Task: estimate the DFT-PBEsol result for Ge1 Mo1 (P213).
Answer: mass density 9.257 g cm⁻³, mean nearest-neighbour (NN) spacing 2.485 Å, lattice parameter a 4.946 Å and average nearest-neighbor distance at the 4-coordinate Mo site 2.581 Å

Task: estimate the DFT-r2SCAN result for Mo1 Re1 Se4 (P-6m2) (at 4.5 GPa).
Answer: D(E) averaged from about 0.2 eV below to about 0.2 eV above EF 0.452 states/eV per atom

Q: What does PBE0@PBE give for alpha-arsenic monosulfide (+3.6% shear strain between [010] and [001])?
A: The theoretical band-gap energy is 2.9 eV.
As measured, unstrained AsS (realgar, P21/c) has a band gap of 2.5 eV.

Task: estimate the DFT-PBE result for TaP (I41md) (+2.25% shear strain between [100] and [001]) (remark: without LO-TO splitting).
Answer: ω_max(Γ) 404 cm^-1
When unstrained TaP (I41md) is measured, the highest zone-centre phonon is 411 cm⁻¹ (single crystal, Raman at room temperature).

Q: What does DFT-r2SCAN give for Ni2 Pd1 Pt1 Si4 (Pm) (remark: doubtful: it includes the strain energy of another functional's geometry)?
A: The ΔEf is -0.5 eV/atom.

Q: What does DFT-r2SCAN give for Al2 C4 Mo3 Ti3 (P-3m1) (at 8 GPa)?
A: The lattice parameter a is 3.025 Å, the c-axis lattice parameter is 18.27 Å, the mass density is 6.121 g cm⁻³, the mean nearest-neighbour (NN) spacing is 2.201 Å, the shortest Al nearest-neighbour distance is 2.760 Å and the longest center-to-vertex distance in the Al coordination polyhedron is 3.025 Å.

Task: estimate the revPBE result for Ca1 Cd1 S1 Se1 (Pmm2).
Answer: electron effective mass m* 0.24 m_e

Task: estimate the PET-OMat-S (machine-learned potential) result for trigonal tellurium (remark: doubtful: it relaxed to a cell whose proportions differ from the given one's by over 8%).
Answer: compression modulus 24 GPa
In the lab, it shows a bulk modulus of 23.02 GPa (hexagonal).

Q: What does DFT-PBEsol give for Y2Sc3GaN6 (Cm)?
A: The electron effective mass m* is 0.25 m_e.

Task: estimate the DFT-PBE result for Ag1 Cs1 O1 (I4/mmm) (-2% biaxial strain in the (001) plane).
Answer: atomic volume 28 Å³/atom
In the lab, unstrained Ag1 Cs1 O1 (I4/mmm) shows a volume of 26.96 Å³/atom (diffraction).

Q: What does DFT-PBEsol give for C4 Pb3 Si5 (P3m1) (at 4 GPa)?
A: The relative volume change is -4.056 %.

Task: estimate the DFT-PBEsol result for Ag1 Cd1 O4 P1 (Cmcm) (-0.5% biaxial strain in the (001) plane).
Answer: electron effective mass m* 0.35 m_e

Q: What does DFT-PBEsol give for Pb1 Sn1 (Pm-3m)?
A: The atomic volume is 28 Å³/atom.

Q: What does TASK give for As1 Ga1 In1 P1 (P-4m2) (-3.6% biaxial strain in the (110) plane)?
A: The theoretical band-gap energy is 1.4 eV.

Task: estimate the DFT-PBE result for As2 Ga1 In1 (Aem2).
Answer: theoretical band-gap energy 0.0 eV
When Ga0.5In0.5As (alloy, F-43m) is measured, the band gap is 0.72 eV (polycrystal, 300 K, direct, n = 5e16 to 2.5e18 cm-3, photoconductivity).

Task: estimate the DFT-PBEsol result for Cs2Te3 (Cmc21) (+2.25% shear strain between [100] and [010]).
Answer: hole effective mass mh* harmonically averaged over directions 0.551 m_e, energy relative to the unstrained structure 0.564 meV/atom and shearing stress (τ) 0.192 GPa

Q: What does DFT-r2SCAN give for C15 ZrV2?
A: The lowest Γ-point phonon frequency excluding acoustic modes (imaginary reported as negative) is 42.60 cm^-1.

Task: estimate the DFT-r2SCAN result for Cs2AlGaS4 (C2) (+2.4% biaxial strain in the (001) plane).
Answer: energy relative to the unstrained structure 2.666 meV/atom and ⟨σ∥⟩ (tension positive) 0.619 GPa

Q: What does PW91 give for Li8 O6 V1 (R-3) (+0.75% biaxial strain in the (0001) plane) (remark: doubtful)?
A: The spin polarization near EF is 98.91 %.

Task: estimate the PBE+D3(BJ) result for Cl2 Hf1 N2 Ti1 (Pmm2).
Answer: atomic volume 18 Å³/atom

Q: What does DFT-PBE give for Sr2CP2Cl2 (C2/m) (-3% biaxial strain in the (001) plane)?
A: The longest center-to-vertex distance in the P coordination polyhedron is 1.643 Å and the ε⊥ (normal to the (001) plane) is 3.693 %.

Q: What does DFT-r2SCAN give for Al3 O4 (Imma) (at 1.5 GPa)?
A: The atomic volume is 9 Å³/atom.

Q: What does RPBE give for Ni1 Si4 Ta3 (Pm) (-1.5% biaxial strain in the (001) plane)?
A: The atomic volume is 15 Å³/atom.

Task: estimate the HSE06@PBE result for Ag2 Al1 Ga1 O4 (C2/m) (at 20 GPa).
Answer: theoretical band-gap energy 2.2 eV